O3PbZr (Cmcm) by DFT (PBEsol) -> D_calc 8.254 g/cm³, average nearest-neighbor distance ⟨d_NN⟩ 2.183 Å, a 8.161 Å, unit cell dimension b 8.266 Å, cell length c 8.266 Å, average distance from the Pb site to its first coordination shell 2.758 Å; vs experiment: O3PbZr (Pbam): density 8.3 g/cm³
chalcopyrite As2GeZn by DFT (r2SCAN) -> minimum optical phonon frequency ω_min at the Γ point (imaginary modes negative) 75.48 cm-1
GaIn3Te4 (I422), (001) plane strained biaxially by +4.5% by DFT (PBE) -> strain energy per atom 13.03 meV per atom, mean in-plane normal stress in the tension-positive convention 1.462 GPa
GaAlSe3 (R3c) by DFT (PBEsol) -> calculated E_g 0.00 eV
HgTe2Zn (P3m1) by DFT (PBE) -> heat of formation -0.31 eV atom⁻¹
AlN2Sc (P3m1) by DFT (PBEsol) (remark: doubtful) -> directionally averaged hole effective mass (harmonic mean) 7.827 mₑ
MoSSe3W (P3m1) by rev-vdW-DF2 -> heat of formation -0.70 eV atom⁻¹
orthorhombic Br3CsPb (Pnma) by DFT (PBEsol) -> heat of formation -1.43 eV atom⁻¹
HfSi2Ti (Pmn21), (001) plane strained biaxially by -1.5% by PET-OMAD-S (machine-learned potential) -> average volume per atom 15.3 Å³/atom
Si3Ge5 (P-43m), +1% biaxial strain in the (001) plane by CHGNet 0.3.0 (machine-learned potential) -> average volume per atom 22.6 Å³/atom
ClPSc2 (Fmmm), external pressure of 9 GPa by AM05 -> density of electronic states g(E) within roughly 0.2 eV on either side of the Fermi level 0.598 states/eV per atom
CrMnP2 (P-3m1), keeping the CrMnAs2 lattice by DFT (PBE) -> net magnetic moment μ 1.37 μB per atom
Al2O5Zn2 (P63/mmc), (10-10) plane strained biaxially by -1% by SevenNet-l3i5 (machine-learned potential) -> average volume per atom 10.5 Å³/atom
AlAs4Ga3 (Amm2), uniaxial strain ε = -4.5% along [001] by DFT (PBE) -> effective mass of electrons 0.03 mₑ
K2O6WZr (P4/mmm), (100) plane strained biaxially by -1.6% by DFT (PBE) -> average volume per atom 13.2 Å³/atom
O6Pb2SnTi (I4mm), (001) plane strained biaxially by +0.8% by MACE-MPA-0 (machine-learned potential) -> strain energy per atom 1.042 meV per atom, mean in-plane normal stress in the tension-positive convention 1.546 GPa
I8TiZr (C2), (100) plane strained biaxially by -1.5% by hybrid DFT (HSE06) -> calculated E_g 1.93 eV
YGaN2 (P4/mmm) by PW91 -> average volume per atom 12.9 Å³/atom
FeNi6Pt (P4/mmm), uniaxial strain ε = +3% along [100] by DFT (PBEsol) -> density of electronic states g(E) within roughly 0.2 eV on either side of the Fermi level 1.270 states/eV per atom, DOS spin polarization near E_F -62.19 %, largest local spin magnetic moment μ_spin 2.803 μB, strain energy per atom 5.549 meV per atom, uniaxial stress (+ tensile, − compressive) 5.453 GPa
GeIrNiSi (Pm), (001)-plane biaxial strain: -2.25%, cell clamped out of plane by SCAN -> density of electronic states g(E) within roughly 0.2 eV on either side of the Fermi level 0.320 states/eV per atom
Ba2TiSnO6 (Fm-3m), +2.4% biaxial strain in the (001) plane by DFT (PBEsol) -> minimum optical phonon frequency ω_min at the Γ point (imaginary modes negative) 101.7 cm-1, average electronic part of the relative permittivity 5.386, zero-frequency electronic refractive index (directional average) 2.321, optical birefringence (extraordinary minus ordinary) 0.002
AlLaO6PbTi (P42/mmc) by DFT (PBEsol) -> directionally averaged hole effective mass (harmonic mean) 0.862 mₑ
Ga2Th (P6/mmm), (0001) plane strained biaxially by -1.5% by DFT (r2SCAN) (remark: without LO-TO splitting) -> highest-frequency Γ mode without LO–TO splitting 283 cm-1
HfS4Sn (Cmmm) by DFT (PBE) -> D_calc 5.035 g/cm³, average nearest-neighbor distance ⟨d_NN⟩ 2.523 Å, a 8.558 Å, unit cell dimension b 8.712 Å, cell length c 3.763 Å, ⟨d⟩ from the S site to its 3 NNs 2.561 Å
As2MgSi (Pna21) by DFT (r2SCAN) (remark: doubtful: it includes the strain energy of another functional's geometry) -> heat of formation -0.42 eV atom⁻¹
Ag3BO3 (R-3c), (0001) plane strained biaxially by +1.5% by DFT (PBE) -> a 9.973 Å, cell length c 13.93 Å, D_calc 6.351 g/cm³, average nearest-neighbor distance ⟨d_NN⟩ 1.717 Å, smallest first-neighbour distance of silver 2.154 Å, longest Ag bond length in the first coordination shell 2.154 Å; vs experiment: unstrained Ag3BO3 (R-3c): a = 9.878, c = 13.512 Å (diffraction)
BiCuMn2Se4 (Cm), uniaxial strain ε = -1% along [010] by DFT (PBEsol) -> net magnetic moment μ 0.00 μB per atom
CuGaO2 (P4mm) by PBE+D3(BJ) -> C44 -7.34 GPa
MgO2Zn (P3m1) by DFT (PBE) -> average volume per atom 12.3 Å³/atom
MnP-type NiSi, (001) plane strained biaxially by -1% by SevenNet-l3i5 (machine-learned potential) -> average volume per atom 12.1 Å³/atom; vs experiment: unstrained NiSi (Pnma): volume 12.15 Å³/atom (diffraction)
CsCl-type RuSi by DFT (PBEsol) -> Voigt–Reuss–Hill shear modulus 119.2 GPa, Young's modulus E in the Hill approximation 312.8 GPa, C11 539.1 GPa, C12 147.6 GPa, C44 84.47 GPa
Pb3C2Ge (I-4m2) by DFT (r2SCAN) (remark: doubtful: it includes the strain energy of another functional's geometry) -> heat of formation 1.11 eV atom⁻¹